{"formula": "TiHfCN", "sg": "P4/mmm", "case": "neutral Hf vacancy, under -1% of biaxial strain in the (001) plane (on the ordered crystal's own axes), 32-atom cell", "xc": "DFT (PBEsol)", "mean outward shift of the defect site's first shell of neighbours [Å]": 0.047, "largest shift of a host atom [Å]": 0.097}
{"formula": "In2GaAl2P5", "sg": "Cm, no. 8", "case": "V_{Al}^× (site 2 of 2), 30-atom supercell, elemental reference states", "xc": "r2SCAN meta-GGA", "formation energy [eV]": 5.33}
{"formula": "WSBr", "sg": "F-43m, no. 216", "xc": "DFT-LDA", "remark": "doubtful: it includes the strain energy of another functional's geometry", "formation energy [eV/atom]": -0.85}
{"formula": "Ge2SeTe", "sg": "Pmc21, no. 26", "xc": "optB88-vdW", "remark": "doubtful: it includes the strain energy of another functional's geometry", "formation energy [eV/atom]": -0.15}
{"formula": "SnSe", "case": "(110) thin film, approximately 11 Å thick", "xc": "HSE06 hybrid DFT", "remark": "doubtful: the k-mesh, or the interpolation on it, may be too coarse", "work function [eV]": 4.19}
{"formula": "Li4BaN2", "sg": "I41/amd, no. 141", "xc": "DFT (PBE)", "hole mass (harmonic mean over directions) [m_e]": 1.986}
{"formula": "half-Heusler ScNiSb", "case": "Pb_{Sb}, substitution level 1/8", "xc": "DFT-LDA", "remark": "doubtful: it includes the strain energy of another functional's geometry", "substitution energy [eV]": 1.57}
{"formula": "Cs2Pd2PtSe4", "sg": "Fmmm", "xc": "r2SCAN meta-GGA", "remark": "doubtful", "hole mass (harmonic mean over directions) [m_e]": 2.840}
{"formula": "BiSeCl", "sg": "Pnma, no. 62", "case": "(001) facet, 11.2 Å thick film", "xc": "HSE06@PBE", "theoretical band gap [eV]": 2.40}
{"formula": "FeCo2", "sg": "P-6m2, no. 187", "xc": "r2SCAN meta-GGA", "net magnetic moment [μB/atom]": 2.00}
{"formula": "baddeleyite-type HfO2", "case": "(001) facet, 5.2 Å thick film", "xc": "DFT-LDA", "electron affinity [eV]": 3.32, "lab value": "HfO2 (phase not stated): electron affinity = 2.7 eV"}
{"formula": "GaAlN2", "sg": "Pmn21", "case": "(100) surface, 6.3 Å film", "xc": "DFT (PBE)", "ionization energy [eV]": 5.83}
{"formula": "V2HfMoO8", "sg": "Cmmm, no. 65", "xc": "DFT (PBE)", "lattice constant a [Å]": 6.627, "lattice constant b [Å]": 6.652, "lattice constant c [Å]": 6.043}
{"formula": "NiAl7", "sg": "P-1, no. 2", "case": "N_{i}^×, calculated in a cell of 32 atoms", "xc": "r2SCAN meta-GGA", "density of states within about 0.4 eV of the Fermi level [states/eV per atom]": 0.378}
{"formula": "Si2CN4", "sg": "Aea2", "case": "neutral Si vacancy, 28-atom cell", "xc": "DFT (PBEsol)", "mean outward shift of the defect site's first shell of neighbours [Å]": 0.200, "largest shift of a host atom [Å]": 1.164}
{"formula": "SnGeSb4Se8", "case": "As_{Se} (site 4 of 8) in a sheet, doped with 6.25% arsenic", "xc": "DFT (PBE)", "height between the outermost atoms [Å]": 10.72, "mean distance from the doped site to its 3 nearest neighbours [Å]": 2.781, "change in area per atom [%]": -1.044}
{"formula": "rock-salt CdS", "sg": "Fm-3m", "xc": "DFT (PBE)", "volume [Å³/atom]": 20.8, "lab value": "CdS (F-43m): volume = 24.81 Å³/atom (diffraction)"}
{"formula": "Mg2Cl3Br", "sg": "P-6m2, no. 187", "case": "(11-20) facet, 10.8 Å thick film", "xc": "revTPSS", "electron affinity [eV]": 3.25}
{"formula": "Ga2SbBi", "sg": "I-42d, no. 122", "case": "(110) facet, 6.7 Å thick film", "xc": "DFT (PBE)", "electron affinity [eV]": 4.17}
{"formula": "Co3Mn", "sg": "Pm-3m, no. 221", "case": "(111) facet, 7.9 Å thick film", "xc": "DFT (PBE)", "remark": "doubtful", "density of states within about 0.2 eV of the Fermi level [states/eV per atom]": 1.802}
{"formula": "alpha-LiAlO2", "sg": "R-3m", "case": "neutral Li vacancy, 28-atom cell, from the pure elements", "xc": "DFT (PBE)", "remark": "doubtful: it includes the strain energy of another functional's geometry", "formation energy [eV]": 4.99}
{"formula": "fcc Co", "case": "(110) facet, 5.0 Å thick film", "xc": "DFT-LDA", "work function [eV]": 4.78, "lab value": "Co (fcc, Fm-3m): work function = 5 eV"}
{"formula": "In2Ga2As3Sb", "sg": "Pm, no. 6", "case": "Cd_{In} (next to 3 As and 1 Sb), substitution level 1/8", "xc": "MACE-MPA-0 (machine-learned potential)", "substitution energy [eV]": 0.18}
{"formula": "TaWMo", "sg": "Fmm2, no. 42", "case": "(100) facet, 7.9 Å thick film", "xc": "DFT (PBEsol)", "mean distance to the nearest neighbour [Å]": 2.605, "distance between the film's outermost nuclei [Å]": 6.350, "shortest distance between two atoms [Å]": 2.535}
{"formula": "In2AlAs3", "sg": "I-4m2, no. 119", "case": "V_{In}^×, 30-atom supercell, elemental reference states", "xc": "r2SCAN meta-GGA", "formation energy [eV]": 4.00}
{"formula": "Pb2Ge5Si5", "sg": "P3m1, no. 156", "case": "V_{Si}^× (site 5 of 5), calculated in a cell of 36 atoms", "xc": "r2SCAN meta-GGA", "density of states within about 0.4 eV of the Fermi level [states/eV per atom]": 0.187}
{"formula": "Ta2NbC3", "sg": "P-3m1", "case": "(10-10) surface, 8.2 Å film", "xc": "r2SCAN meta-GGA", "surface energy [J/m2]": 3.38}
{"formula": "wurtzite AlN", "case": "(10-10) facet, 8.1 Å thick film", "xc": "r2SCAN meta-GGA", "theoretical smallest direct gap [eV]": 3.147, "lab value": "bulk AlN (hexagonal, P63mc): band gap = 6.28 eV (0 K)"}
{"formula": "GeSi3O8", "sg": "P2/m, no. 10", "xc": "DFT (PBE)", "theoretical widest gap near the Fermi level [eV]": 3.555, "theoretical gap between filled and empty levels [eV]": 3.555}
{"formula": "HfVO4", "sg": "P21, no. 4", "xc": "DFT (PBEsol)", "shortest distance between two atoms [Å]": 1.887}
{"formula": "WMoTe3S", "case": "two-dimensional crystal", "xc": "DFT (PBEsol)", "remark": "doubtful", "electron affinity [eV]": 3.65}
{"formula": "BeTa2", "sg": "I4/mcm, no. 140", "case": "(101) facet, 3.8 Å thick film", "xc": "DFT (PBEsol)", "mean distance to the nearest neighbour [Å]": 2.417, "distance between the film's outermost nuclei [Å]": 2.131, "shortest distance between two atoms [Å]": 2.271}